Relaxed structures from a DFT study of interstitial Cr in BeO (P63mc)

They can include metastable forms and reference structures, such as a clean host or a free molecule. Learned potentials proposed many of the starting structures, and made any amorphous part.

A periodic cell (Be112CrO112, charge -1, net moment 3 μB), relaxed in r2SCAN with forces of up to 0.19 eV/Å left:
225
Lattice="-1.3454 11.6517 -4.3705 -9.4179 6.991 4.3705 9.4179 -2.3303 8.741" pbc="T T T"
O -1.364 8.556 -2.76
O -0.002 10.892 -2.753
O -2.69 10.888 -2.735
O -4.026 13.213 -2.717
Be -1.349 10.11 -2.221
Be -2.684 12.437 -2.188
O -0.049 7.749 -0.664
O -2.729 7.756 -0.587
O -1.356 10.101 -0.599
O 1.354 10.124 -0.609
O 0.001 3.12 -0.536
O -1.351 5.44 -0.542
O -4.029 10.096 -0.532
O -5.367 12.422 -0.525
O -2.684 12.43 -0.537
O -6.726 14.764 -0.53
Be 1.378 8.504 -0.271
Be -1.38 8.535 -0.109
Be -0.008 10.917 -0.072
Be -0.004 1.568 -0.007
Be -1.346 3.894 0
Be -2.695 6.219 -0.011
Be -0.003 6.231 -0.017
Be -4.041 8.544 -0.007
Be -5.37 10.871 0.008
Be -2.676 10.87 0.008
Be -6.723 13.192 -0.019
Be -4.027 13.2 0.003
Be -8.068 15.546 -0.008
O 1.433 8.226 1.198
O -1.444 8.493 1.494
O -0.144 11.056 1.482
O -0.006 1.571 1.635
O -1.349 3.895 1.647
O 1.339 3.898 1.65
O -5.388 6.214 1.647
O -2.707 6.209 1.643
O -4.06 8.538 1.644
O 4.058 8.54 1.625
O 2.867 10.985 1.567
O -9.415 13.193 1.624
O -6.72 13.185 1.614
O -4.032 13.201 1.649
O -1.371 13.258 1.644
O -8.065 15.541 1.622
O -5.357 15.541 1.608
O -4.036 3.89 1.651
O -0.021 6.224 1.652
O 2.72 6.175 1.657
O -6.732 8.547 1.653
O -8.069 10.876 1.652
O -5.378 10.869 1.655
O -2.696 10.859 1.658
Be 0.075 7.899 1.926
Be -1.196 10.038 2.06
Be -0.021 12.459 2.147
Be -6.687 14.74 2.107
Be -9.44 14.751 2.111
Be -8.069 17.113 2.141
Be 1.342 0.802 2.155
Be -2.685 3.113 2.18
Be -0.003 3.125 2.179
Be 2.683 3.122 2.179
Be -4.039 5.439 2.175
Be 4.038 5.43 2.187
Be -1.343 5.459 2.186
Be 1.339 5.472 2.187
Be -5.392 7.77 2.178
Be -2.71 7.763 2.151
Be 2.654 7.79 2.17
Be -6.725 10.103 2.183
Be -4.022 10.093 2.18
Be 4.04 10.102 2.179
Be -8.067 12.432 2.174
Be -5.375 12.422 2.179
Be -2.677 12.41 2.175
Be -4.027 14.754 2.177
Cr 1.355 9.801 2.259
Be -0.027 9.107 3.516
O -6.644 14.724 3.692
O 1.345 0.826 3.775
O 4.03 0.802 3.809
O -2.689 3.1 3.828
O -0.005 3.125 3.829
O 2.687 3.125 3.831
O 5.383 3.103 3.84
O -6.728 5.444 3.822
O -4.049 5.433 3.823
O -1.371 5.424 3.843
O 4.059 5.405 3.841
O -8.079 7.779 3.826
O -5.408 7.772 3.826
O -2.772 7.752 3.843
O 5.423 7.769 3.829
O -6.731 10.109 3.832
O -4.037 10.092 3.841
O -8.071 12.444 3.826
O -5.372 12.419 3.829
O -2.681 12.413 3.84
O -0.026 12.469 3.843
O -4.015 14.751 3.825
O 1.332 5.464 3.854
O 2.85 7.669 3.918
O 4.031 10.1 3.861
O -1.327 10.04 3.961
O -0.226 7.73 4.157
O 1.284 10.253 4.193
Be 1.596 8.516 4.313
Be -5.376 15.525 4.341
Be 4.057 -0.759 4.351
Be 0.002 1.569 4.362
Be 2.686 1.565 4.356
Be 5.369 1.557 4.391
Be -4.028 3.883 4.351
Be -1.353 3.883 4.368
Be 1.339 3.9 4.368
Be 4.042 3.875 4.373
Be -8.072 6.227 4.352
Be -5.387 6.22 4.355
Be -2.714 6.197 4.369
Be -0.039 6.196 4.428
Be 2.724 6.168 4.404
Be 5.384 6.215 4.363
Be -4.085 8.544 4.371
Be 4.103 8.535 4.395
Be -6.74 8.558 4.36
Be 6.742 8.555 4.361
Be -8.074 10.894 4.371
Be -5.383 10.879 4.369
Be -2.706 10.868 4.386
Be 2.712 10.926 4.444
Be -6.717 13.221 4.366
Be -4.034 13.201 4.364
Be -1.36 13.233 4.369
Be -0.031 11.026 4.537
Be -1.561 8.44 4.596
O 6.764 -0.779 6.036
O 2.696 1.574 6.012
O 5.401 1.594 6.032
O -1.353 3.894 6.02
O 1.347 3.888 6.024
O 4.04 3.888 6.026
O 6.727 3.893 6.017
O -5.374 6.224 5.994
O -2.694 6.222 6.025
O 5.373 6.224 6.01
O -4.051 8.545 6.026
O -6.731 8.561 5.999
O 4.061 8.552 6.048
O -5.38 10.867 6.018
O -2.712 10.883 6.038
O -4.032 13.205 6.017
O -1.353 13.22 6.026
O 1.341 13.206 6.027
O -2.683 15.54 6.018
O -0.003 6.179 6.083
O 2.695 6.192 6.055
O 1.382 8.522 6.053
O -0.053 10.915 6.136
O 2.73 10.899 6.085
O -1.417 8.554 6.163
Be 4.055 0.786 6.54
Be 8.073 3.11 6.549
Be -4.034 5.433 6.54
Be 6.711 5.442 6.527
Be -5.396 7.778 6.545
Be 1.354 10.091 6.546
Be -4.037 14.763 6.544
Be 6.729 0.778 6.557
Be -0.009 3.127 6.552
Be 2.693 3.111 6.551
Be 5.386 3.12 6.561
Be -1.354 5.434 6.577
Be 1.347 5.428 6.581
Be 4.039 5.435 6.565
Be -2.74 7.752 6.63
Be 0.011 7.76 6.555
Be 2.707 7.758 6.576
Be 5.393 7.773 6.562
Be -4.051 10.097 6.564
Be -1.385 10.117 6.625
Be 4.059 10.102 6.577
Be -2.7 12.437 6.557
Be 2.698 12.44 6.573
Be -0.012 12.46 6.601
Be -1.349 14.77 6.551
O 8.077 -1.545 8.206
O 4.041 0.797 8.212
O 6.727 0.782 8.211
O -0.003 3.124 8.208
O 2.689 3.115 8.208
O 5.379 3.113 8.21
O -4.024 5.426 8.175
O -1.352 5.44 8.221
O 1.348 5.438 8.227
O 4.032 5.437 8.212
O 0.001 7.768 8.222
O 2.702 7.765 8.224
O -1.36 10.102 8.248
O 1.346 10.092 8.204
O -2.689 12.43 8.201
O 0 12.447 8.225
O -1.337 14.77 8.193
O -2.714 7.754 8.251
Be 6.729 -0.771 8.743
Be 2.691 1.565 8.737
Be 5.384 1.564 8.739
Be -1.347 3.89 8.744
Be 1.345 3.889 8.743
Be 4.035 3.887 8.739
Be -0.002 6.217 8.746
Be 2.692 6.216 8.748
Be 1.348 8.543 8.741
Be 0.003 10.871 8.733
Be -1.354 13.219 8.727
Be -2.7 6.201 8.766
Be -1.351 8.538 8.756
Be -2.699 10.879 8.751
O 1.346 3.887 10.39
O 0.008 6.219 10.395
O -1.34 8.546 10.4
Be 2.689 3.111 10.919
Be -1.336 5.441 10.928
Be 1.344 5.444 10.921
Be 0.004 7.773 10.927

A periodic cell (Be112CrO112, charge +1, net moment 1 μB), relaxed in r2SCAN with forces of up to 0.14 eV/Å left:
225
Lattice="-1.3454 11.6517 -4.3705 -9.4179 6.991 4.3705 9.4179 -2.3303 8.741" pbc="T T T"
O 0.086 10.821 -2.883
O -1.345 8.463 -2.784
Be -1.338 9.979 -2.778
O -2.735 10.875 -2.8
O -4.115 13.25 -2.753
Be -2.863 12.529 -2.275
Cr -1.254 11.604 -1.55
O -0.006 3.127 -0.556
O -1.348 5.441 -0.536
O -2.686 7.768 -0.538
O 0 7.763 -0.537
O -4.033 10.097 -0.532
O 1.347 10.093 -0.53
O -5.389 12.429 -0.534
O -2.732 12.453 -0.489
O -6.722 14.752 -0.535
O -1.336 10.082 -0.288
Be -0.053 1.6 -0.092
Be -1.355 3.901 -0.005
Be -2.691 6.217 0.001
Be -0.001 6.215 0.004
Be -4.03 8.538 0.001
Be -1.338 8.535 0.035
Be 1.344 8.537 0.009
Be -5.385 10.876 0.003
Be -6.733 13.201 0.004
Be -4.065 13.223 0.027
Be -8.059 15.517 -0.011
Be -2.727 10.82 0.112
Be 0.06 10.838 0.155
Be 1.448 0.827 1.57
O -0.025 1.595 1.568
O 1.347 3.882 1.648
O -5.375 6.22 1.638
O 4.027 8.545 1.648
O -8.073 10.876 1.644
O -9.415 13.194 1.649
O -8.069 15.524 1.645
O -4.047 3.899 1.65
O -1.35 3.886 1.652
O -2.691 6.212 1.652
O 0.001 6.208 1.655
O 2.688 6.212 1.654
O -6.723 8.547 1.654
O -4.029 8.549 1.651
O -1.345 8.517 1.694
O 1.344 8.539 1.661
O -5.381 10.878 1.65
O -2.714 10.884 1.721
O 2.687 10.873 1.657
O -6.73 13.202 1.653
O -4.05 13.215 1.667
O -1.367 13.223 1.725
O -5.384 15.536 1.653
O 0.024 10.858 1.764
Be 0.004 3.14 2.195
Be 2.699 3.127 2.195
Be -2.716 3.151 2.19
Be -4.034 5.446 2.183
Be -1.346 5.445 2.189
Be 1.346 5.442 2.19
Be 4.03 5.438 2.189
Be -5.364 7.765 2.164
Be -2.687 7.761 2.2
Be 0.001 7.76 2.205
Be 2.684 7.763 2.188
Be -6.726 10.115 2.165
Be -4.048 10.096 2.215
Be -1.346 10.081 2.221
Be 1.36 10.083 2.233
Be 4.025 10.097 2.176
Be -8.072 12.427 2.185
Be -5.387 12.431 2.193
Be -2.709 12.439 2.229
Be 0.01 12.434 2.219
Be -9.401 14.734 2.192
Be -6.722 14.75 2.188
Be -4.04 14.765 2.195
Be -8.031 17.062 2.192
O 4.033 0.774 3.834
O -2.696 3.114 3.836
O 0.001 3.106 3.842
O 2.69 3.1 3.837
O 5.374 3.099 3.838
O -6.694 5.417 3.789
O -4.029 5.437 3.836
O -1.343 5.434 3.839
O 1.345 5.431 3.841
O 4.031 5.433 3.839
O -5.363 7.762 3.813
O -2.689 7.76 3.849
O 2.687 7.761 3.84
O 5.362 7.762 3.818
O -6.722 10.12 3.815
O 4.024 10.094 3.829
O -8.074 12.43 3.836
O -5.385 12.433 3.841
O -6.73 14.757 3.836
O -4.039 14.763 3.843
O -8.063 7.784 3.861
O 0.004 7.759 3.853
O -4.047 10.091 3.856
O -1.353 10.089 3.866
O 1.353 10.086 3.868
O -2.7 12.431 3.867
O -0.003 12.432 3.865
O 1.359 0.774 4.087
Be -8.015 6.176 4.218
Be -6.64 8.598 4.289
Be 6.664 8.566 4.28
Be 4.037 -0.776 4.377
Be 5.376 1.549 4.371
Be 2.698 1.55 4.407
Be -4.037 3.887 4.375
Be -1.349 3.889 4.38
Be 1.353 3.885 4.38
Be 4.032 3.879 4.374
Be -5.36 6.209 4.36
Be -2.684 6.211 4.377
Be 0.002 6.209 4.38
Be 2.687 6.21 4.374
Be 5.369 6.204 4.363
Be -4.019 8.54 4.379
Be -1.343 8.537 4.383
Be 1.344 8.534 4.386
Be 4.017 8.542 4.367
Be -8.071 10.888 4.364
Be -5.376 10.891 4.378
Be -2.695 10.869 4.383
Be -0.003 10.867 4.378
Be 2.682 10.874 4.38
Be -6.73 13.208 4.374
Be -4.044 13.21 4.378
Be -1.349 13.205 4.379
Be -5.389 15.537 4.369
Be 0.028 1.614 4.486
O 6.718 -0.774 6.014
O 5.378 1.552 6.021
O -1.348 3.886 6.03
O 1.343 3.882 6.032
O 4.035 3.886 6.024
O 6.719 3.873 6.019
O -5.373 6.212 6.015
O -2.688 6.211 6.026
O 0.001 6.208 6.03
O 2.69 6.212 6.026
O 5.383 6.211 6.018
O -4.028 8.539 6.026
O -1.343 8.536 6.032
O 1.344 8.536 6.033
O 4.031 8.546 6.024
O -6.659 8.582 5.956
O -5.381 10.882 6.026
O -2.696 10.867 6.028
O -0.005 10.866 6.026
O 2.672 10.875 6.028
O -4.045 13.206 6.023
O -1.349 13.203 6.035
O 1.346 13.2 6.014
O -2.697 15.535 6.03
O 2.71 1.568 6.067
Be 6.72 0.784 6.543
Be -2.708 12.415 6.539
Be 0.008 12.414 6.537
Be -1.357 14.748 6.525
Be -4.058 14.753 6.538
Be 4.038 0.776 6.57
Be -0.005 3.122 6.591
Be 2.693 3.112 6.573
Be 5.375 3.101 6.555
Be 8.069 3.105 6.553
Be -4.027 5.435 6.558
Be -1.346 5.438 6.56
Be 1.345 5.435 6.56
Be 4.031 5.432 6.556
Be 6.713 5.414 6.561
Be 5.355 7.746 6.563
Be -5.356 7.761 6.564
Be -2.685 7.764 6.561
Be -0.001 7.761 6.561
Be 2.683 7.761 6.56
Be -4.038 10.094 6.559
Be -1.349 10.09 6.558
Be 1.334 10.091 6.559
Be 3.986 10.097 6.562
Be 2.687 12.429 6.555
O 8.048 -1.539 8.175
O 4.039 0.773 8.218
O 6.722 0.789 8.197
O -0.001 3.117 8.234
O 2.688 3.115 8.223
O 5.381 3.11 8.205
O -4.04 5.438 8.206
O -1.347 5.439 8.214
O 1.347 5.439 8.216
O 4.039 5.441 8.206
O -2.694 7.766 8.209
O -0.001 7.764 8.212
O 2.693 7.766 8.209
O -1.35 10.095 8.21
O 1.345 10.091 8.209
O -2.709 12.409 8.188
O 0.013 12.411 8.187
O -1.357 14.741 8.227
Be 6.682 -0.751 8.696
Be 2.691 1.552 8.74
Be 5.373 1.564 8.739
Be -1.352 3.888 8.742
Be 1.346 3.889 8.745
Be 4.041 3.887 8.733
Be -2.697 6.217 8.734
Be -0.001 6.216 8.734
Be 2.695 6.215 8.735
Be -1.35 8.541 8.736
Be 1.345 8.542 8.736
Be -2.703 10.855 8.739
Be 0.003 10.854 8.739
Be -1.351 13.103 8.66
O 1.344 3.887 10.415
O 0.001 6.217 10.396
O -1.351 8.545 10.385
Be 2.716 3.094 10.891
Be -1.362 5.447 10.89
Be 1.35 5.452 10.893
Be -0.004 7.786 10.904

A periodic cell (Be52CrO52, charge +4, net moment 2 μB), relaxed in r2SCAN with forces of up to 0.38 eV/Å left:
105
Lattice="6.7271 6.991 0 -2.6908 9.3213 0 4.0363 2.3303 8.741" pbc="T T T"
Be -0.003 1.46 0.029
Be 2.747 6.237 0.029
Be 5.368 6.205 0.005
Be -1.367 8.548 0.014
Be 1.345 8.547 0.02
Be 4.017 8.518 0.015
Be 0.003 10.826 0.016
Be 2.648 10.858 0.019
Be 1.356 13.188 0.019
Be 3.943 13.237 0.034
Be 1.509 3.77 0.22
Be -0.04 6.351 0.17
Be 5.223 10.814 0.169
O -1.356 8.534 1.647
O 4.034 13.186 1.641
O 1.349 3.867 1.734
O 4.027 3.866 1.678
O -0.025 6.213 1.715
O 2.678 6.194 1.679
O 5.359 6.205 1.725
O 1.329 8.53 1.661
O 4.026 8.529 1.681
O 6.713 8.538 1.671
O -0.01 10.859 1.65
O 2.679 10.855 1.655
O 5.35 10.868 1.714
Be 4.005 5.396 2.127
Be 5.374 7.782 2.122
Be 2.702 3.05 2.228
Be 1.321 5.434 2.23
Be -0.019 7.784 2.224
Be 2.657 7.77 2.157
Be -1.333 10.074 2.179
Be 1.334 10.089 2.186
Be 3.995 10.09 2.217
Be 6.706 10.093 2.225
Be 2.697 12.393 2.181
Be 5.356 12.424 2.248
Be 4.067 14.726 2.159
O 2.666 3.062 3.843
O 8.088 7.74 3.821
O 2.651 7.772 3.833
O 1.338 10.096 3.838
O 6.732 10.116 3.842
O 2.706 12.382 3.823
O 4.047 14.721 3.816
O 1.336 5.441 3.866
O -0.025 7.758 3.851
O 4.025 10.073 3.861
O 5.371 12.411 3.87
O 4.017 5.403 3.955
Be 5.433 6.16 4.045
O 5.385 7.765 3.956
Be 4.034 3.665 4.3
Be 2.6 6.26 4.259
Be 1.268 8.573 4.333
Be 3.942 8.57 4.252
Be 6.892 8.629 4.3
Be 1.345 3.889 4.393
Be -0.001 10.837 4.388
Be 2.685 10.843 4.388
Be 5.376 10.869 4.395
Be 4.037 13.166 4.388
Be 6.697 13.202 4.398
Be 5.377 15.518 4.38
Be 4.045 5.279 5.629
Be 5.505 7.804 5.632
O 4.033 3.802 5.954
O 2.75 6.243 6.042
O 5.374 6.191 6.001
O 4.028 8.445 6.043
O 9.396 8.541 6.039
O 1.244 8.584 5.995
O 6.775 8.561 5.956
O 2.692 10.836 6.043
O 5.371 10.842 6.041
O 8.075 10.883 6.042
O 4.024 13.191 6.035
O 6.732 13.197 6.047
O 5.339 15.523 6.035
Be 2.469 7.878 6.424
Be 2.67 3.09 6.565
Be 8.073 7.75 6.568
Be 1.307 10.134 6.57
Be 4.04 10.141 6.605
Be 6.72 10.092 6.567
Be 2.696 12.402 6.565
Be 5.375 12.407 6.569
Be 8.012 12.382 6.608
Be 4.078 14.701 6.589
Be 6.663 14.744 6.567
Cr 4.171 6.89 7.294
O 6.727 5.417 8.233
O 2.714 7.734 8.19
O 8.056 7.754 8.231
O 4.024 10.089 8.229
O 6.715 10.068 8.219
O 9.413 10.093 8.227
O 2.673 12.422 8.209
O 5.371 12.407 8.211
O 8.054 12.409 8.235
O 6.718 14.747 8.215
O 8.053 17.077 8.225
O 4.018 5.472 8.348
O 5.325 7.733 8.348

A periodic cell (Be112CrO112, charge +4, net moment 2 μB), relaxed in r2SCAN with forces of up to 0.29 eV/Å left:
225
Lattice="-1.3454 11.6517 -4.3705 -9.4179 6.991 4.3705 9.4179 -2.3303 8.741" pbc="T T T"
O -2.633 10.906 -2.806
O -1.354 8.543 -2.727
O 0.004 10.868 -2.721
O -4.045 13.187 -2.72
Be -1.319 10.092 -2.189
Be -2.685 12.448 -2.185
O 0.003 3.12 -0.536
O -1.347 5.434 -0.537
O -2.683 7.758 -0.523
O -0.002 7.769 -0.538
O -1.365 10.094 -0.543
O 1.339 10.097 -0.534
O -5.387 12.439 -0.516
O -2.704 12.413 -0.538
O -6.727 14.761 -0.533
O -4.09 10.079 -0.395
Be 0.016 1.591 0.01
Be -1.345 3.884 0.004
Be -2.674 6.173 0.016
Be -0.005 6.215 -0.002
Be -1.309 8.547 0.012
Be 1.34 8.553 -0.011
Be -2.609 10.921 0.037
Be 0.006 10.873 -0.003
Be 2.686 10.872 -0.008
Be -6.748 13.243 0.022
Be -4.021 13.233 0.022
Be -8.065 15.541 0.005
Be -3.859 8.439 0.222
Be -5.41 11.031 0.17
O -0.007 6.214 1.648
O 1.334 8.55 1.644
O -8.072 10.879 1.645
O -0.013 10.875 1.643
O 2.685 10.879 1.646
O -0.006 1.56 1.654
O -4.037 3.883 1.652
O -1.351 3.881 1.653
O 1.335 3.887 1.654
O -5.38 6.218 1.651
O -2.692 6.213 1.657
O 2.684 6.214 1.675
O -4.029 8.538 1.738
O -1.354 8.544 1.652
O -6.748 8.553 1.71
O 4.035 8.55 1.671
O -5.399 10.894 1.718
O -2.699 10.876 1.658
O -9.42 13.206 1.651
O -6.728 13.211 1.664
O -4.041 13.207 1.667
O -1.354 13.207 1.65
O -8.073 15.536 1.653
O -5.381 15.534 1.66
Be 4.005 5.413 2.08
Be 2.662 7.787 2.123
Be 1.342 0.771 2.185
Be -2.69 3.121 2.19
Be -0.01 3.108 2.189
Be 2.661 3.083 2.163
Be -4.029 5.43 2.204
Be -1.347 5.428 2.19
Be 1.312 5.425 2.163
Be -5.396 7.747 2.247
Be -2.652 7.739 2.248
Be -0.011 7.764 2.172
Be -6.752 10.113 2.247
Be -4.028 10.117 2.246
Be -1.34 10.096 2.197
Be 1.334 10.116 2.166
Be 4.028 10.134 2.156
Be -8.076 12.445 2.198
Be -2.693 12.441 2.199
Be -0.008 12.426 2.18
Be -5.387 12.471 2.237
Be -9.4 14.757 2.184
Be -6.728 14.773 2.189
Be -4.039 14.769 2.19
Be -8.066 17.089 2.188
O 1.33 0.764 3.834
O 4.031 0.772 3.837
O -2.69 3.104 3.839
O -0.007 3.105 3.841
O 2.66 3.073 3.809
O 5.403 3.077 3.807
O -6.716 5.437 3.836
O -4.035 5.434 3.842
O -1.348 5.435 3.841
O 1.332 5.44 3.836
O -0.022 7.767 3.824
O 2.653 7.791 3.819
O -1.352 10.1 3.837
O 1.333 10.12 3.822
O 4.028 10.109 3.833
O -8.073 12.435 3.841
O -0.004 12.438 3.829
O -6.729 14.762 3.848
O 4.022 5.424 3.944
O -8.082 7.766 3.852
O -5.389 7.762 3.856
O -2.692 7.76 3.858
O 5.388 7.789 3.945
O -6.735 10.104 3.863
O -4.042 10.102 3.86
O -5.382 12.441 3.878
O -2.698 12.434 3.851
O -4.034 14.76 3.861
Be 5.441 6.181 3.991
Be 2.597 6.265 4.215
Be 3.947 8.602 4.213
Be 4.029 3.663 4.278
Be 1.258 8.597 4.308
Be 6.914 8.659 4.28
Be 2.671 1.512 4.367
Be 5.39 1.512 4.367
Be 0.005 1.558 4.372
Be -4.035 3.887 4.38
Be -1.35 3.886 4.376
Be 1.326 3.867 4.362
Be -8.031 6.215 4.379
Be -5.375 6.205 4.388
Be -2.696 6.203 4.386
Be -0.032 6.218 4.368
Be -6.731 8.539 4.389
Be -4.042 8.534 4.386
Be -1.365 8.551 4.377
Be -8.083 10.885 4.38
Be -5.388 10.869 4.38
Be -2.689 10.873 4.371
Be -0.017 10.894 4.363
Be 2.67 10.899 4.364
Be -6.744 13.217 4.363
Be -4.03 13.212 4.36
Be -1.34 13.209 4.356
Be 1.341 13.195 4.367
Be -5.389 15.546 4.351
Be 4.054 5.298 5.608
Be 5.51 7.822 5.609
O 4.037 3.816 5.933
O 6.722 -0.772 6.016
O 2.68 1.549 6.017
O 5.383 1.549 6.018
O -1.345 3.886 6.029
O 1.356 3.898 6.018
O 6.722 3.888 6.014
O -5.381 6.21 6.028
O -2.69 6.21 6.029
O 0.017 6.222 6.028
O 5.386 6.212 5.993
O 2.76 6.26 6.03
O -6.736 8.536 6.022
O -4.045 8.537 6.021
O -1.368 8.547 6.024
O 4.032 8.463 6.033
O 1.252 8.601 5.976
O -5.388 10.873 6.04
O -2.69 10.872 6.013
O -0.014 10.896 6.019
O 2.693 10.858 6.027
O -1.34 13.211 6.006
O 1.348 13.21 6.017
O -2.689 15.542 6.03
O -4.045 13.213 6.101
Be 2.48 7.891 6.401
Be -4.029 14.8 6.442
Be 4.03 0.777 6.55
Be 2.676 3.086 6.548
Be -4.022 10.074 6.529
Be -2.638 12.4 6.508
Be -1.324 14.753 6.527
Be 6.726 0.779 6.555
Be -0.012 3.1 6.552
Be 5.397 3.083 6.55
Be 8.083 3.096 6.557
Be -4.04 5.437 6.558
Be -1.361 5.433 6.556
Be 1.286 5.396 6.587
Be 6.798 5.394 6.574
Be -5.389 7.759 6.556
Be -2.708 7.76 6.555
Be -0.069 7.77 6.557
Be -1.348 10.097 6.554
Be 1.309 10.159 6.557
Be 4.042 10.173 6.595
Be 0.006 12.44 6.551
Be 2.69 12.445 6.56
Cr 4.188 6.906 7.292
O 8.084 -1.513 8.178
O 4.034 0.782 8.207
O 6.725 0.779 8.208
O 0.004 3.113 8.203
O 2.701 3.121 8.195
O 5.376 3.115 8.199
O -4.038 5.434 8.212
O -1.345 5.438 8.207
O 1.338 5.439 8.215
O 2.725 7.749 8.184
O -2.688 7.758 8.205
O 0.004 7.772 8.203
O -1.341 10.095 8.207
O 1.345 10.097 8.206
O -2.66 12.412 8.174
O 0.007 12.43 8.205
O -1.309 14.754 8.175
O 4.027 5.491 8.34
Be 6.731 -0.754 8.735
Be 5.383 1.541 8.744
Be -1.336 3.892 8.726
Be 1.34 3.861 8.748
Be -2.699 6.212 8.733
Be -1.366 8.544 8.744
Be -2.675 10.844 8.732
Be -0.011 10.889 8.747
Be -1.309 13.205 8.732
Be 4.04 3.786 8.774
Be -0.035 6.22 8.751
Be 1.244 8.606 8.781
Be 2.545 6.162 8.906
O 1.351 3.89 10.386
O 0.001 6.221 10.388
O -1.346 8.545 10.389
Be 2.69 3.103 10.937
Be -1.35 5.469 10.901
Be -0.012 7.772 10.936
Be 1.313 5.425 10.97

A periodic cell (Be52CrO52, charge +2, net moment 2 μB), relaxed in r2SCAN with forces of up to 0.18 eV/Å left:
105
Lattice="6.7271 6.991 0 -2.6908 9.3213 0 4.0363 2.3303 8.741" pbc="T T T"
Be 2.69 6.167 0.008
Be 2.68 10.919 0.038
Be 5.427 10.87 0.001
Be 4.124 8.448 0.129
Be 1.243 8.456 0.139
O 4.034 3.856 1.618
O -0.003 6.195 1.631
O 5.377 6.19 1.625
O -1.355 8.52 1.63
O -0.004 10.85 1.62
O 2.685 10.845 1.632
O 4.031 13.178 1.626
O 1.338 3.858 1.652
O 2.694 6.175 1.658
O 1.31 8.528 1.709
O 4.059 8.529 1.692
O 6.727 8.524 1.655
O 5.39 10.852 1.654
Be 2.704 3.076 2.146
Be 1.346 5.427 2.147
Be 6.732 10.069 2.138
Be 5.376 12.427 2.144
Be 4.042 5.403 2.163
Be -0.03 7.738 2.196
Be 2.686 7.739 2.18
Be 5.385 7.723 2.183
Be -1.334 10.063 2.155
Be 1.329 10.085 2.195
Be 4.027 10.079 2.175
Be 2.681 12.412 2.16
Be 4.027 14.739 2.151
O 2.708 3.076 3.793
O 1.357 5.438 3.808
O 4.042 5.405 3.811
O -0.004 7.732 3.839
O 5.365 7.724 3.81
O 8.089 7.717 3.799
O 2.691 7.759 3.816
O 1.339 10.074 3.83
O 4.011 10.084 3.806
O 2.681 12.402 3.802
O 5.364 12.435 3.805
O 4.03 14.751 3.8
O 6.723 10.071 3.938
Be 1.445 3.911 4.236
Be 5.282 10.907 4.245
Be 4.044 3.86 4.343
Be 2.734 6.225 4.301
Be 6.728 8.366 4.272
Be 4.026 8.529 4.345
Be 0.004 10.843 4.346
Be 3.986 13.22 4.295
Be 6.728 13.184 4.305
Be 5.374 6.178 4.351
Be 1.345 8.521 4.361
Be 2.664 10.858 4.355
Be 5.384 15.49 4.356
Be 6.729 9.968 5.671
O 6.73 8.466 5.927
O 5.281 10.891 5.917
O 8.155 10.871 5.912
O 4.019 3.871 6.004
O 5.388 6.215 6.003
O 2.787 6.254 5.963
O 1.347 8.509 6.016
O 9.407 8.521 5.998
O 4.049 8.554 6
O 2.668 10.861 6.009
O 6.723 13.127 6.016
O 3.933 13.249 5.959
O 5.387 15.502 6.009
Be 5.147 12.52 6.413
Be 8.306 12.509 6.428
Be 2.724 3.056 6.548
Be 4.09 5.423 6.539
Be 8.076 7.743 6.543
Be 2.721 7.791 6.539
Be 5.375 7.757 6.544
Be 1.331 10.07 6.537
Be 2.632 12.408 6.539
Be 4.016 14.789 6.541
Be 3.983 10.068 6.551
Be 6.727 14.762 6.553
Cr 6.72 11.432 7.157
O 4.042 5.413 8.193
O 6.72 5.417 8.187
O 2.694 7.74 8.19
O 8.063 7.747 8.182
O 5.384 7.75 8.191
O 4.022 10.078 8.196
O 9.422 10.07 8.197
O 2.677 12.404 8.187
O 5.34 12.396 8.188
O 8.112 12.395 8.187
O 6.725 14.732 8.185
O 8.061 17.059 8.182
O 6.721 10.081 8.425
Be 4.043 3.861 8.733
Be 5.381 6.199 8.726
Be 4.035 8.519 8.725
Be 9.415 8.504 8.726
Be 2.662 10.846 8.728
Be 3.987 13.202 8.734
Be 5.373 15.521 8.721
Be 8.075 15.519 8.724
